When a sheet of Pt2ZrTiS8 (on the lattice of Hf2ZrTiS8) is calculated with PBEsol, the calculated energy band gap is 0.62 eV.

When FeCo (space group Cmmm, No. 65) is calculated with PBEsol, the distance from cobalt to the furthest atom in its first coordination sphere is 2.439 Å.

When K3BaSe2Cl (space group P4/mmm) is calculated with rev-vdW-DF2, the volume is 39.6 Å^3/atom.

When WMo4 (space group I4/m) (+1.5% biaxial strain in the (100) plane, other dimensions held) is calculated with PBE, the density of states within about 0.2 eV of the Fermi energy is 0.577 states/eV per atom.

We ran MACE-MPA-0 (machine-learned potential) on TiTaNbCo9 (space group P4mm) (-1.5% biaxial strain in the (110) plane) and found that its strain-induced change in total energy is 7.028 meV/atom and its mean biaxial stress (tension positive) is -6.323 GPa.

We ran PET-OMat-S (machine-learned potential) on Hf2Zr2CN3 (space group R-3m) (+3% biaxial strain in the (0001) plane, other dimensions held) and found that its strain-induced change in total energy is 36.16 meV/atom and its mean biaxial stress (tension positive) is 15.06 GPa.

When WAsO<sub>5</sub> (space group Pnma, No. 62) is calculated with PBEsol, the volume is 15.3 Å^3/atom.

When SnBeCTe (space group R3m, No. 160) is calculated with rev-vdW-DF2, the a is 3.194 Å, the cell length c is 24.62 Å, the D<sub>calc</sub> is 6.124 g/cm^3 and the average nearest-neighbour interatomic distance is 2.111 Å.

When wurtzite gallium nitride (space group P6<sub>3</sub>mc, No. 186) is calculated with PET-OMAD-S+D3(BJ) (machine-learned potential) (remark: without LO-TO splitting), the maximum zone-center phonon frequency (no LO-TO splitting) is 690 cm^-1. Measurements on it find a highest zone-centre phonon of 692 cm⁻¹ (300 K, inelastic x-ray scattering).

We ran MEAM (force field) on NiPd (space group C2/m, No. 12) and found that its volume is 13.1 Å^3/atom.

We ran PBEsol on BaSrMn2O6 (space group Fm-3m) (remark: not the ground state) and found that its Poisson's ratio (Voigt–Reuss–Hill average) is 0.237, its speed of sound (longitudinal, polycrystalline) is 7.271 km s⁻¹, its transverse sound velocity v<sub>t</sub> of the polycrystalline aggregate is 4.267 km s⁻¹ and its Debye temperature Θ<sub>D</sub> from the average sound velocity is 628.0 K.

We ran BLYP on RhCuAl4 (space group I422) (+2% uniaxial strain along [001], other dimensions held) (remark: doubtful: the k-mesh, or the interpolation on it, may be too coarse) and found that its density of states within about 0.2 eV of the Fermi energy is 0.400 states/eV per atom.

We ran HSE06@PBE on Mo<sub>2</sub>Se<sub>3</sub>Te (space group P3m1, No. 156) (uniaxial ε_[0001] = +1.5%, ε<sub>⊥</sub> = 0) and found that its calculated E<sub>g</sub>^dir is 1.702 eV. As measured, Mo2Se3Te (alloy, P63/mmc) has an optical gap of 1.42 eV (1 layer, photoluminescence peak).

We ran PBEsol+U on BVO<sub>4</sub> (space group Cmmm, No. 65) and found that its calculated E<sub>g</sub>^dir is 0.226 eV.

When zinc-blende cadmium telluride (uniaxial [001] strain of +1.6%) is calculated with GW (G0W0 from PBE), the calculated energy band gap is 1.21 eV. Experiment gives unstrained CdTe (zinc blende, F-43m) a band gap of 1.5 eV.

When Co<sub>8</sub>NbTaTi<sub>2</sub> (space group P3m1, No. 156) is calculated with LDA (remark: doubtful: it includes the strain energy of another functional's geometry), the formation energy per atom is -0.31 eV per atom.

We ran PBEsol on Sn<sub>6</sub>SiO<sub>8</sub> (space group P6<sub>3</sub>mc, No. 186) and found that its volume is 17.9 Å^3/atom. Experiment gives it a volume of 18.77 Å³/atom (diffraction).

When HgMg<sub>3</sub>STe<sub>3</sub> (space group Pmm2, No. 25) is calculated with PBEsol, the volume is 30.8 Å^3/atom.

We ran PBE on AlB<sub>4</sub>N<sub>4</sub>P (space group R3m, No. 160) (-0.75% (0001) biaxial strain) and found that its density of states within about 0.2 eV of the Fermi energy is 0.056 states/eV per atom, its strain-induced change in total energy is 1.722 meV/atom and its mean biaxial stress (tension positive) is -4.029 GPa.

We ran PBE+D3(BJ) on MoWSe<sub>3</sub>Te (space group P3m1, No. 156) (uniaxial ε_[1-100] = -4.5%, ε<sub>⊥</sub> = 0) and found that its average nearest-neighbour interatomic distance is 2.536 Å, its minimum first-shell distance around W is 2.507 Å and its distance from tungsten to the furthest atom in its first coordination sphere is 2.711 Å.

When BiTlCs<sub>2</sub>F<sub>6</sub> (space group Fm-3m, No. 225) is calculated with LDA, the D<sub>calc</sub> is 6.104 g/cm^3, the average nearest-neighbour interatomic distance is 2.483 Å, the a is 9.521 Å and the average distance from the Bi site to its 6 nearest neighbors is 2.222 Å. Measurements on BiTlCs2F6 (Fm-3m) find a = 9.727 Å (diffraction).

When ZrTiSr<sub>2</sub>O<sub>6</sub> (space group P4/mmm, No. 123) is calculated with r2SCAN+rVV10, the calculated energy band gap is 2.78 eV.

We ran PBEsol on Hf<sub>4</sub>S<sub>5</sub>TeSe<sub>2</sub> (space group Cm, No. 8) and found that its formation energy per atom is -1.42 eV per atom.

We ran optB88-vdW on PbSn<sub>2</sub>Si (space group Pmm2, No. 25) and found that its formation energy per atom is 0.22 eV per atom.